With PBEsol, we obtain for ordered AlAs0.25Sb0.75 in Pmm2 a calculated smallest valence-to-conduction band gap at the same k-point of 0.760 eV.

Calculations on ordered Sn0.125Si0.875 in Cm ((001)-plane biaxial strain: -0.8%) with B3PW91 yield a calculated smallest valence-to-conduction band gap at the same k-point of 1.582 eV.

With PBEsol, we obtain for AlB2P2As in I-4m2 (+1.5% biaxial strain in the (100) plane) a calculated smallest valence-to-conduction band gap at the same k-point of 0.497 eV.

Calculations on Br3Cs2FH2 in Fmm2 (lattice fixed to that of Cs2H2FCl3) with ωB97X yield a calculated smallest valence-to-conduction band gap at the same k-point of 9.303 eV.

Calculations on Ge2NiPtZr2 in R3m with CAM-B3LYP yield a calculated smallest valence-to-conduction band gap at the same k-point of 4.160 eV, a shear modulus (VRH average) of 83.06 GPa, a polycrystalline Young's modulus (Hill) of 212.3 GPa, a C11 of 273.0 GPa, a C12 of 107.2 GPa and a C13 of 96.11 GPa.

With WC, we obtain for ClLuTe in P4/nmm a calculated smallest valence-to-conduction band gap at the same k-point of 0.530 eV.

Experiment gives unstrained O2Sn (P42/mnm) a band gap of 3.6 eV (bulk). Calculations on rutile O2Sn ((110)-plane biaxial strain: +2.4%) with HISS yield a calculated smallest valence-to-conduction band gap at the same k-point of 3.476 eV.

Calculations on ordered Sc0.5Ga0.5N in P3m1 with LDA yield a calculated smallest valence-to-conduction band gap at the same k-point of 2.445 eV.

Calculations on antiferroelectric CKN (under +4.5% shear between [001] and [100]) with LDA yield a calculated smallest valence-to-conduction band gap at the same k-point of 5.170 eV.

Calculations on B2CSe in I-42d with LDA yield a calculated smallest valence-to-conduction band gap at the same k-point of 0.585 eV.

In experiments on SrHfO3 (Pnma), the band gap is 6.1 eV (film, spectroscopic ellipsometry). With DD-r²SCANH+SOC, we obtain for SrHfO3 in Cmcm (+3% biaxial strain in the (001) plane) a calculated smallest valence-to-conduction band gap at the same k-point of 5.805 eV.

Calculations on CsNaP2Zn2 in P-3m1 with HSE06 yield a calculated smallest valence-to-conduction band gap at the same k-point of 1.592 eV.

Calculations on ordered Ga0.5Al0.5N in Pmc21 (-3% equibiaxial strain in (001), other strain components zero) with LDA yield a calculated smallest valence-to-conduction band gap at the same k-point of 3.362 eV.

Calculations on CrMgO4 in I41/amd with B3LYP yield a calculated smallest valence-to-conduction band gap at the same k-point of 3.517 eV.

Calculations on ZrSnO4 in I-4m2 (+2.4% biaxial strain in the (001) plane, other dimensions held) with PBEsol yield a calculated smallest valence-to-conduction band gap at the same k-point of 3.099 eV.

Calculations on ordered Sn0.1Si0.9 in R3m with HSEsol yield a calculated smallest valence-to-conduction band gap at the same k-point of 1.037 eV.